GFN1-xTB (tight binding) gives zinc-blende AlAs (F-43m) (+1% uniaxial strain along [001], other dimensions held) an energy relative to the unstrained structure of 0.573 meV/atom and an axial stress under uniaxial loading (tensile positive) of 0.887 GPa.

DFT-PBE gives face-centered cubic palladium a bulk modulus K of 168 GPa. In the lab, Pd (Fm-3m) shows a bulk modulus of 180.8 GPa (298 K, isothermal).

DFT (LDA) predicts that rock-salt BaO (Fm-3m) has a volume of 20.3 Å³ per atom.

DFT-r2SCAN predicts that Rb (Im-3m) (+2.4% biaxial strain in the (111) plane, other dimensions held) has a N(E) within ~0.2 eV of EF of 0.834 states/eV per atom, an average electron speed at the Fermi level of 8.224 10⁵ m/s, a direction-averaged Drude plasma frequency of 3.753 eV, an intraband plasma frequency ωp (E ∥ ab) of 3.755 eV, a Drude plasma energy ħω_p along the c axis of 3.749 eV and a product of resistivity and electron mean free path, averaged over directions of 27.38 10⁻¹⁶ Ω m². Experiment gives unstrained Rb (Im-3m) a plasma energy of 3.65 eV (from optical plasma edge, core polarisation neglected).

DFT-r2SCAN predicts that Al3Cu2 (P-3m1) has a volume of 14.6 Å³ per atom.

DFT-PBEsol gives Ge5Si (P3m1) (+0.75% biaxial strain in the (11-20) plane) (remark: without LO-TO splitting) a highest Γ-point phonon frequency of 386 cm⁻¹.

DFT-r2SCAN gives fcc aluminium (pressurized to 3 GPa) a N(E) within ~0.2 eV of EF of 0.346 states/eV per atom, an average electron speed at the Fermi level of 15.32 10⁵ m/s, a direction-averaged Drude plasma frequency of 12.36 eV and a product of resistivity and electron mean free path, averaged over directions of 5.390 10⁻¹⁶ Ω m². In experiments on Al (Fm-3m) at ambient pressure, the plasma energy is 15.3 eV (Drude fit to optical data) and the product of resistivity and mean free path is 7.6 10⁻¹⁶ Ω m² (single crystal, by Fuchs' model, residual resistivity against thickness).

DFT-r2SCAN gives In2GaP3 (I-4m2) (on the lattice of In2AlP3) a harmonic mean of the directional hole effective masses of 0.187 m0.

r2SCAN+D3(BJ) gives B2NP (Cm) (-1.5% uniaxial deformation along [010]) a longest N bond length in the first coordination shell of 1.541 Å and a mean ε_trans of 0.233 %.

PET-MAD-S 1.6 (machine-learned potential) predicts that 3C-carborundum (-2% uniaxial deformation along [110]) has a Tr(κL)/3 at room temperature of 501.6 W m-1 K-1 and a Tr(κL)/3 at room temperature with zero isotopic mass variance of 576.0 W m-1 K-1. In the lab, unstrained SiC (β (3C), F-43m) shows a thermal conductivity of 490 W/(m K) (single crystal, 300 K).

PET-OMAD-S (machine-learned potential) gives Ca2AsBr (R-3m) a formation energy of -1.62 eV atom⁻¹.

PET-OMAD-S (machine-learned potential) gives K2ClF (P4/mmm) (remark: doubtful: the cell and its end members may not have kept one structure) a mixing enthalpy with respect to Fm-3m KCl and Fm-3m KF of 99.44 meV/atom.

DFT-r2SCAN predicts that β-trilithium nitride (P6_3/mmc) has an electron effective mass m* of 0.35 m0.

PET-OMAD-S (machine-learned potential) predicts that CaAuSb (F-43m) has a bulk modulus K of 62 GPa.

DFT-PBEsol gives CsCl-type OsTi a bulk modulus K of 267 GPa.

PET-OMAD-S (machine-learned potential) predicts that alpha-elemental tin (Fd-3m) (pressurized to 2 GPa) has a volume of 33.2 Å³ per atom. Experimentally, Sn (Fd-3m) at ambient pressure has a volume of 34.19 Å³/atom (diffraction).